{"formula": "CuIn2NiPd", "sg": "P3m1, no. 156", "xc": "GGA-PBEsol", "volume [Å³/atom]": 17}
{"formula": "CrV7", "sg": "I4/mmm, no. 139", "xc": "r²SCAN", "volume [Å³/atom]": 13}
{"formula": "Co3Mn4Ni", "sg": "I4/mmm, no. 139", "xc": "PET-OMat-S (machine-learned potential)", "volume [Å³/atom]": 12}
{"formula": "O6SnTi2", "sg": "P-31m, no. 162", "xc": "r²SCAN+D3(BJ)-ATM", "volume [Å³/atom]": 11}
{"formula": "Cd6SSe5", "sg": "P31m, no. 157", "xc": "HSE", "volume [Å³/atom]": 28}
{"formula": "GeRh5Si2", "sg": "Pbam, no. 55", "xc": "GGA-PBEsol", "volume [Å³/atom]": 13}
{"formula": "HfVSe3Te", "sg": "Cm", "xc": "rVV10", "volume [Å³/atom]": 25}
{"formula": "Al2Ru3Ta", "sg": "P4/mmm, no. 123", "xc": "PET-MAD-S 1.6 (machine-learned potential)", "volume [Å³/atom]": 14}
{"formula": "InZr3", "sg": "P63/mmc, no. 194", "measured": "InZr3 (Pm-3m): volume 22.18 Å³/atom (diffraction)", "xc": "r²SCAN", "volume [Å³/atom]": 22}
{"formula": "Fe2Hf3In", "sg": "P4/mmm, no. 123", "xc": "r²SCAN+rVV10", "volume [Å³/atom]": 17}
{"formula": "Pd3TiZn2", "sg": "P4/mmm, no. 123", "xc": "r²SCAN+D3(BJ)-ATM", "volume [Å³/atom]": 14}
{"formula": "Ni2RhSc3Sn3", "sg": "P-62m, no. 189", "xc": "r²SCAN", "volume [Å³/atom]": 18}
{"formula": "C2NiPd5", "sg": "C2, no. 5", "xc": "r²SCAN", "volume [Å³/atom]": 13}
{"formula": "Fe2Mn", "sg": "P-3m1, no. 164", "xc": "HSE", "remark": "doubtful", "volume [Å³/atom]": 14}
{"formula": "Ti4Zn2Al3Ga3", "sg": "Cm", "xc": "PET-OMAD-S (machine-learned potential)", "volume [Å³/atom]": 15}
{"formula": "ordered Ta0.25Nb0.75CoP", "sg": "Pm, no. 6", "xc": "GGA-PBEsol", "volume [Å³/atom]": 12}